At the TASK level, D022-Mn3Ga (I4/mmm) shows a density of states within about 0.2 eV of the Fermi level of 0.412 states/eV per atom, a mean Fermi velocity of 4.334 10⁵ m/s, a spin polarisation near the Fermi level of 10.93 % and a largest spin moment on one atom of 3.948 μB. Experiment gives it an ordered moment of 3 μB (powder, for Mn, neutron diffraction). According to DFT (r2SCAN), MgHgZn2Te4 (P3m1) (-3% biaxial strain in the (0001) plane) has a lowest optical phonon at the zone centre (negative if imaginary) of 22.48 cm⁻¹. At the BEEF-vdW level, Co4HfZrGe4 (Cmmm) shows a density of states within about 0.4 eV of the Fermi level of 0.723 states/eV per atom. At the DFT-PBEsol level, In2Se5 (I4/m) shows a mean electronic relative permittivity of 11.41 and a long-wavelength refractive index (mean over directions) of 3.377. At the DFT-PBEsol level, Ir5Cd (P4/mmm) (on the lattice of Pt5Cd) shows a lowest optical phonon at the zone centre (negative if imaginary) of 59.53 cm⁻¹. According to hybrid DFT (HSE06), MgGa2Te4 (I-4) has a computed smallest direct gap of 2.342 eV. According to hybrid DFT (HSE06), ZnCaSi (I4_1md) has a lowest optical phonon at the zone centre (negative if imaginary) of 109.0 cm⁻¹. At the DFT-PBEsol level, BaSb2As2O11 (R-3m) shows a bulk modulus of 80 GPa.